DFT results

rhombohedral FeF3 in R-3c, +1.12% shear strain between [11-20] and [1-100]
functional: PBEsol+U
calculated bandgap energy: 3.74 eV

ordered Ga$_{0.25}$Al$_{0.75}$N in Cm, (001) in-plane biaxial strain of -1%
functional: DFT-r2SCAN
calculated bandgap energy: 4.18 eV
lab value: Ga0.25Al0.75N (alloy, P63mc): band gap = 5.2 eV (film, doped, 295 K, photoluminescence)